PBE run on Fe2Ni in I4/mmm finished: net magnetic moment μ = 1.89 μ_B/atom
PBE run on Mg6ZnSe7 in R-3m finished: electron effective mass = 0.32 m0
r²SCAN run on SrAuAs in P63/mmc, +1.5% equibiaxial strain in (10-10) finished: average volume per atom = 25.3 Å^3/atom
LDA run on NbW2MoSe8 in P3m1 finished: mean density of states in a window of roughly ±0.4 eV centred on EF = 0.217 states/eV per atom
HSE06@PBE run on CSi5N8 in I-4, -1.5% strain along [001], no Poisson relaxation finished: computed minimum direct band gap = 4.080 eV
r²SCAN run on beta-Cu2HgI4 in I-42m, biaxially strained by +2.4% in the (100) plane, cell otherwise fixed finished: mean NN distance = 2.666 angstrom, shortest center-to-vertex distance in the I coordination polyhedron = 2.631 angstrom, longest I bond length in the first coordination shell = 2.876 angstrom
LAK run on SrCaScGeO6 in F-43m finished: mean density of states in a window of roughly ±0.2 eV centred on EF = 0.463 states/eV per atom
PBE run on MgS in P63mc, initial symmetry P63mc finished: computed E_gap = 3.48 eV
PBE+D3(BJ) run on GaN finished: direction-averaged hole mass mh (harmonic mean) = 0.433 m0 [measured: hole mass = 0.6 m_e (300 K)]
PBE run on InCuAl2O4 in P-6m2 finished: cell length a = 2.912 angstrom, lattice parameter c = 12.21 angstrom, density = 5.490 g/cm3, mean NN distance = 1.960 angstrom
PBE run on MgCdTe2 in P3m1 finished: computed minimum direct band gap = 1.242 eV
revPBE run on Ga3V3N8 in P-6, uniaxial strain ε = +1.6% along [11-20] (remark: doubtful: it includes the strain energy of another functional's geometry) finished: total energy per atom referenced to zero strain = -1.374 meV/atom
GFN1-xTB (tight binding) run on Ga5P4As in R3m, at 1 GPa finished: average volume per atom = 22.4 Å^3/atom
PBEsol run on PrLiOS in P4/nmm finished: maximum site-projected spin moment = 1.871 μB
PBEsol run on Ti2VCu3 in P3m1, at 15 GPa finished: cell length a = 2.538 angstrom, lattice parameter c = 13.11 angstrom, density = 7.660 g/cm3, mean NN distance = 2.521 angstrom, mean V-site bond distance (CN = 12) = 2.602 angstrom
PBEsol run on CaCd2P2 in P-3m1 (remark: doubtful) finished: static relative permittivity = 22.0
PBEsol run on Si2GeO6 in C222, biaxially strained by -2.4% in the (001) plane, cell otherwise fixed finished: average in-plane normal stress (+ tensile, − compressive) = -6.115 GPa
PBEsol run on CuIn2SnO6 in P-6m2, +1% biaxial strain in the (0001) plane finished: net magnetic moment μ = 0.10 μ_B/atom
rVV10 run on FePt2 in P-3m1, on the lattice of FeCo2 finished: net magnetic moment μ = 0.87 μ_B/atom
rev-vdW-DF2 run on diamond (C) finished: Voigt–Reuss–Hill shear modulus = 516.6 GPa, E_VRH = 1110 GPa, ΔE relative to R-3m = 34.98 meV/atom, Poisson's ratio (Voigt–Reuss–Hill average) = 0.074, Vickers hardness HV from an empirical formula = 78.02 GPa [measured: shear modulus = 532.6 GPa (diamond, single crystal, GHz-ultrasonic interferometry), Young's modulus = 1000 GPa (diamond, 298 K), Poisson's ratio = 0.07 (diamond, CVD), hardness = 8000 kgf/mm² (diamond)]
PET-OMat-S (machine-learned potential) run on AuAgIn6 in R-3m finished: average volume per atom = 26.7 Å^3/atom
vdW-DF run on HfSSe in P3m1 finished: average volume per atom = 25.8 Å^3/atom
PBE run on K2WAgBr6 in Fm-3m, at 4 GPa finished: mean density of states in a window of roughly ±0.2 eV centred on EF = 1.053 states/eV per atom
PBE run on WSeTe in P-3m1 (remark: doubtful: it includes the strain energy of another functional's geometry) finished: formation enthalpy = -0.27 eV/atom